DFT results

GeNi3PtSi3 (Pm, no. 6) was studied in PBE, where its DOS near E_F (about ±0.2 eV) equals 0.307 states/eV per atom.
AlC2GaW4 (P-6m2, no. 187) (-1% [0001] uniaxial strain) was studied in SCAN, where its DOS near E_F (about ±0.2 eV) equals 0.485 states/eV per atom.
Within optB88-vdW, HfNbO6Pb2 (P4/mmm, no. 123) (sheared by +6.75% between the [110] and [001] axes) is found to have a DOS near E_F (about ±0.2 eV) of 0.302 states/eV per atom.
RuNiAl2 (P4/mmm) (+0.8% biaxial strain in the (001) plane) was studied in PBE, where its DOS near E_F (about ±0.2 eV) equals 0.348 states/eV per atom, its average band velocity magnitude at E_F equals 5.312 10⁵ m/s, its strain energy E_s equals 1.550 meV atom⁻¹ and its mean biaxial stress (tension positive) equals 2.494 GPa.
Within r2SCAN, BrMn2N (R-3m, no. 166) (remark: not the ground state) is found to have a DOS near E_F (about ±0.2 eV) of 0.266 states/eV per atom, an average band velocity magnitude at E_F of 2.373 10⁵ m/s, a spin polarisation in the vicinity of the Fermi level of -16.20 % and a largest local magnetic moment (spin contribution) of 4.161 μB.
B2FeNi (P21/m, no. 11) (uniaxial strain ∥ [100]: +1.5%, transverse dimensions constant) was studied in r2SCAN (remark: doubtful: the average over energy may be far from the value at the Fermi level itself, and can even change the other way), where its DOS near E_F (about ±0.2 eV) equals 0.332 states/eV per atom.
Within PW91, CHf2N3Ta2 (P-6m2, no. 187) (with the lattice vectors of Ta2Nb2CN3) (remark: doubtful) is found to have a DOS near E_F (about ±0.2 eV) of 0.328 states/eV per atom.
Within LDA, Ga2NiRu (P4/mmm, no. 123) (under an applied pressure of 6 GPa) is found to have a DOS near E_F (about ±0.2 eV) of 0.344 states/eV per atom and an average band velocity magnitude at E_F of 5.658 10⁵ m/s.
Within vdW-DF-C09, O6RuSnSr2 (I4/m, no. 87) (-2.4% [100] uniaxial strain) (remark: not the ground state) is found to have a DOS near E_F (about ±0.2 eV) of 0.483 states/eV per atom, a spin polarisation in the vicinity of the Fermi level of -99.14 % and a largest local magnetic moment (spin contribution) of 1.344 μB.
Ga2NSb (R3m, no. 160) was studied in PBEsol, where its DOS near E_F (about ±0.2 eV) equals 0.399 states/eV per atom and its average band velocity magnitude at E_F equals 5.978 10⁵ m/s.
Within r2SCAN, MoN4Nb3 (Pmm2, no. 25) (uniaxial strain ∥ [010]: +4.5%, transverse dimensions constant) is found to have a DOS near E_F (about ±0.2 eV) of 0.304 states/eV per atom, a strain energy E_s of 48.47 meV atom⁻¹ and a tension-positive uniaxial stress of 31.23 GPa.
Within PBE, AuNiPdSn (P3m1, no. 156) ((11-20) plane strained biaxially by -2%) (remark: doubtful: the k-mesh, or the interpolation on it, may be too coarse) is found to have a DOS near E_F (about ±0.2 eV) of 0.492 states/eV per atom.
Experimentally, Pd (Fm-3m) has a shear modulus of 48 GPa (fcc, 293 K), a Young's modulus of 115 GPa (fcc, 293 K, static), a C11 of 234.1 GPa (0 K, low-temperature limit) and a C12 of 176 GPa (cubic, single crystal, 298 K, adiabatic). Within LDA, fcc Pd is found to have a DOS near E_F (about ±0.2 eV) of 2.055 states/eV per atom, an average band velocity magnitude at E_F of 3.071 10⁵ m/s, a Voigt–Reuss–Hill shear modulus of 57.32 GPa, a polycrystalline Young's modulus (Hill) of 158.6 GPa, an elastic constant C11 of 272.6 GPa and an elastic constant C12 of 204.1 GPa.
TaTiNb2Cu4 (P4mm) (at 8 GPa) was studied in LDA (VWN), where its DOS near E_F (about ±0.2 eV) equals 0.765 states/eV per atom.
Within PBE+D3(BJ), S2Te2VW (P3m1, no. 156) is found to have a DOS near E_F (about ±0.2 eV) of 0.284 states/eV per atom, a spin polarisation in the vicinity of the Fermi level of -56.18 % and a largest local magnetic moment (spin contribution) of 0.696 μB.
Within r2SCAN, NaCl-type BiSc (+1% [111] uniaxial strain) is found to have a DOS near E_F (about ±0.2 eV) of 0.153 states/eV per atom, an average band velocity magnitude at E_F of 6.285 10⁵ m/s, a strain energy E_s of 0.285 meV atom⁻¹ and a tension-positive uniaxial stress of 0.637 GPa.